We ran r²SCAN+rVV10 on orthorhombic Sr2CaRh (Pnma) and found that its E_f is -0.19 eV/atom.

When monoclinic YWN3 (C2/c) is calculated with HSE06+D3, the E_f is -1.05 eV/atom.

We ran DFT (r2SCAN) on cubic Cd3ZnSe4 (P-43m) and found that its E_f is -0.78 eV/atom.

We ran r²SCAN+rVV10 on tetragonal Ca2HgZnSe4 (I-42m) and found that its E_f is -1.20 eV/atom.

When orthorhombic ZrCoSi (Pnma) is calculated with DFT (r2SCAN), the E_f is -0.81 eV/atom.

We ran DFT-PBEsol on SrTi2As2O (P4/mmm) and found that its E_f is -1.62 eV/atom.

We ran r²SCAN+rVV10 on half-Heusler TiNiSn (F-43m) and found that its E_f is -0.60 eV/atom.

When tetragonal GeO2 is calculated with r²SCAN+rVV10, the E_f is -1.90 eV/atom. In the lab, it shows a formation enthalpy of -580.1 kJ/mol, or -2.004 eV/atom (298.15 K).

We ran hybrid DFT (HSE06) on scheelite-type KTcO4 (I4_1/a) and found that its E_f is -1.67 eV/atom. As measured, KTcO4 (I41/a) has a formation enthalpy of -1035.1 kJ/mol (298 K).

We ran DFT (r2SCAN) on orthorhombic Zr4AlC2 (Cmcm) and found that its E_f is -0.73 eV/atom.

We ran r²SCAN+U+rVV10 on 2H-BaNiO3 and found that its E_f is -1.89 eV/atom.

When cubic Pa2Co6B (Fm-3m) is calculated with DFT (r2SCAN), the E_f is -0.26 eV/atom.